First-principles data

Cs$_{16}$Ag$_{8}$In$_{7}$BrCl$_{48}$ (I4/mmm, tetragonal) by HSEsol → calculated E$_{g}$ 1.43 eV
Ti$_{8}$Sn$_{15}$TeO$_{48}$ (Cm, monoclinic) by DFT-HSE06 → calculated E$_{g}$ 2.16 eV
alpha-LiGaO$_{2}$ (R$\bar{3}$m, rhombohedral) by DD-r2SCANH with spin-orbit coupling → calculated E$_{g}$ 7.52 eV [measured: LiGaO2 (Pna21): band gap = 5.2 eV]
BeCN2 (P-1) by DFT-HSE06 → calculated E$_{g}$ 3.70 eV
VO (Pmmn) by r2SCAN+U → calculated E$_{g}$ 2.28 eV
Zr2N2Po (I4/mmm) by DFT-HSE06 → calculated E$_{g}$ 0.00 eV
YOsB2 (Pnma) by DFT-r2SCAN → calculated E$_{g}$ 0.00 eV [measured: band gap = 0 eV (B2LuRu type, a metal, no gap)]
Zr$_{12}$Au$_{4}$C$_{9}$Bi$_{6}$ (P31m, trigonal) by DFT-r2SCAN → calculated E$_{g}$ 0.00 eV
Zn$_{2}$InAl$_{3}$Se$_{8}$ (P$\bar{4}$, tetragonal) by DFT-HSE06 → calculated E$_{g}$ 2.88 eV
Gd$_{2}$MgHfO$_{6}$ (P2$_{1}$/c, monoclinic) by DFT-r2SCAN → calculated E$_{g}$ 4.82 eV
Sc2ZrTi2C4 (C2/m) by DFT-r2SCAN → calculated E$_{g}$ 0.00 eV
berndtite (SnS$_{2}$) (P$\bar{3}$m1, trigonal) by DD-RSH-CAM with spin-orbit coupling → calculated E$_{g}$ 2.69 eV [measured: band gap = 2.1 eV (n-type)]
Mg$_{11}$InSe$_{4}$S$_{8}$ (P1, triclinic) by r2SCANh → calculated E$_{g}$ 1.44 eV
MoO3 (P4/nmm) by DFT-r2SCAN → calculated E$_{g}$ 0.12 eV [measured: MoO3 (orthorhombic alpha-MoO3, Pnma): band gap = 3.2 eV]
In5Os(BO3)6 (P321) by DFT-HSE06 → calculated E$_{g}$ 2.17 eV
NdThGeTaO$_{8}$ (C2, monoclinic) by DFT-r2SCAN (remark: 4f levels left out) → calculated E$_{g}$ 4.58 eV
CdSc2Se4 (Fd-3m) by DD-r2SCANH with spin-orbit coupling → calculated E$_{g}$ 1.46 eV
3C-SiC (F$\bar{4}$3m, cubic) by DD-RSH-CAM → calculated E$_{g}$ 2.46 eV [measured: band gap = 2.2 eV (3C, 298 K)]
RaBa3SrO(O2)4 (I4mm) by DFT-HSE06 → calculated E$_{g}$ 3.37 eV
K2Sn2O3 (P42/nnm) by DFT-HSE06 → calculated E$_{g}$ 1.79 eV
LiBiS2 (Fdd2) by DFT-r2SCAN → calculated E$_{g}$ 1.00 eV
Mg$_{3}$Zn$_{15}$Ge$_{2}$F$_{40}$ (P$\bar{1}$, triclinic) by DFT-HSE06 → calculated E$_{g}$ 4.44 eV
ErPdSb (P6$_{3}$mc, hexagonal) by DFT-r2SCAN (remark: 4f levels left out) → calculated E$_{g}$ 0.00 eV [measured: ErPdSb (F-43m): band gap = 0.28 eV (polycrystal, Arrhenius slope of high-temperature resistivity)]
ZnIn$_{2}$GeN$_{4}$ (I$\bar{4}$2m, tetragonal) by DFT-HSE06 → calculated E$_{g}$ 1.57 eV
ReAu$_{2}$AlSi (P4/nmm, tetragonal) by DFT-r2SCAN → calculated E$_{g}$ 0.00 eV
K$_{2}$Na$_{2}$Nd$_{4}$Nb$_{2}$O$_{13}$ (C2/c, monoclinic) by DFT-HSE06 (remark: 4f levels left out) → calculated E$_{g}$ 5.49 eV
La2O2(CN2) (Cmce) by DFT-HSE06 → calculated E$_{g}$ 4.84 eV
Er$_{2}$MnN$_{3}$ (Immm, orthorhombic) by DFT-HSE06 (remark: 4f levels left out) → calculated E$_{g}$ 1.05 eV
Ag2Pt3TiSe6 (P-3m1) by r2SCAN+rVV10 (remark: without spin-orbit coupling) → calculated E$_{g}$ 0.00 eV
AgAlF6 (R-3) by DFT-HSE06 → calculated E$_{g}$ 2.89 eV
Zn$_{8}$Al$_{8}$BiAs$_{7}$S$_{8}$ (R3m, rhombohedral) by r2SCANh → calculated E$_{g}$ 1.56 eV
HfGe$_{2}$MoTe$_{3}$O$_{2}$F$_{16}$ (C2, monoclinic) by DD-r2SCANH with spin-orbit coupling → calculated E$_{g}$ 3.69 eV